First-principles data

We ran HSE on the (11-20) surface of MgZn3SSe3 in P3m1 (4.0 Å film) and found that its specific surface energy is 0.29 J/m2.
We ran GGA-PBEsol on FrAt in Pm-3m and found that its Voigt-Reuss-Hill Poisson ratio ν_VRH is 0.249, its polycrystalline longitudinal sound velocity is 1.753 km/s, its speed of sound (shear waves, polycrystal) is 1.014 km/s and its Debye temperature from elastic constants is 90.35 K.
We ran r²SCAN on IrNiCu4Ag in Cm and found that its density of states within about 0.4 eV of the Fermi energy is 0.659 states/eV per atom and its excess enthalpy over a mechanical mixture of Cm IrNiCu₅ and Cm IrNiAg₅ is 51.80 meV/atom.
When Ti₃Cu₄Si₂ in P6̄2m, no. 189 is calculated with vdW-DF3-opt2, the calculated bandgap is 0.00 eV.
When Mo replacing Zr (Mo_Zr) in monoclinic ZrO₂ (substitution level 1/8) is calculated with GW (G0W0@r2SCAN) (remark: doubtful), the calculated widest DOS gap near the Fermi level EF is 2.804 eV. As measured, undoped ZrO2 (P21/c) has a band gap of 5.3 eV.
When Y₅Bi₄Te(100) surface in I4/m, no. 87 (9.8 Å thick) is calculated with r²SCAN, the work function Φ is 3.53 eV.
We ran optB88-vdW on Au replacing Pd (Au_Pd) (site 3 of 3) in La₂Pd₄GaAs₃ in C222, no. 21 (substitution level 1/12) and found that its density of states within about 0.4 eV of the Fermi energy is 0.469 states/eV per atom.
We ran SevenNet-0 (machine-learned potential) on NaLiSeO₄ in I4̄, no. 82 and found that its Hill-averaged shear modulus GH is 11.14 GPa, its Young's modulus E in the Hill approximation is 29.85 GPa, its C11 is 45.83 GPa, its C12 is 22.87 GPa, its C13 is 26.15 GPa and its C33 is 37.92 GPa.
When a neutral Zn monovacancy (V_Zn) (5-fold site) in La₂PtZn₃Ga₄ in P4̄m2, no. 115 (supercell size: 40 atoms, reference: pure elements) is calculated with HSE (remark: doubtful: it includes the strain energy of another functional's geometry), the formation energy E_f is 1.17 eV.
When CaScSe2 in P4/nmm is calculated with r²SCAN, the density of states within about 0.4 eV of the Fermi energy is 0.393 states/eV per atom.
We ran GGA-PBEsol on CeS₂ in Fm3̄m, no. 225 and found that its volume is 22.5 Å^3/atom. In experiments on CeS2 (Pnma), the volume is 22.42 Å³/atom (diffraction).
When Se replacing Te (Se_Te) (3-fold site) in SnSb₂Te₄ in R3̄m, no. 166 (substitution level 1/16) is calculated with optB88-vdW (remark: doubtful: it includes the strain energy of another functional's geometry), the substitution energy E_sub is -0.14 eV.
We ran HSE on Co replacing Nb (Co_Nb) in layered LiNbO₂ (12.5% Co-doped) and found that its calculated widest DOS gap near the Fermi level EF is 0.563 eV, its calculated energy gap between occupied and unoccupied states is 0.563 eV, its net spin magnetization integrated over the cell is 4 μB and its maximum spin magnetic moment on a single atom is 2.459 μB.
When BaPt₂P in Fddd, no. 70 is calculated with GGA-PBEsol, the volume is 25.7 Å^3/atom.
When Cl replacing O (Cl_O) (site 2 of 3) in Sr₄Fe₄O₁₁ in Cmmm, no. 65 (substitution level 1/22) is calculated with GGA-PBEsol (remark: not the ground state), the density of states within about 0.4 eV of the Fermi energy is 0.414 states/eV per atom, the spin polarization near the Fermi level is -32.15 %, the net spin magnetization integrated over the cell is 27.56 μB and the maximum spin magnetic moment on a single atom is 2.825 μB.
We ran HSE on MgNi₆Ge₆(101̄1) surface in P6/mmm, no. 191 (3.8 Å thick) and found that its calculated bandgap is 0.00 eV.